At the PBEsol level, GaAs shows a computed electronic band gap of 0.41 eV. Experiment gives it a band gap of 1.42 eV (zincblende, 297 K, earlier measurement quoted from literature).

According to PBEsol, YLiTe2 (R-3m) has a mass density of 5.301 g/cc, a mean distance to the closest neighbouring atom of 3.003 angstrom, a unit cell dimension a of 4.276 angstrom, a c lattice constant of 20.83 angstrom and an average Te-site bond length (6 nearest neighbors) of 3.018 angstrom.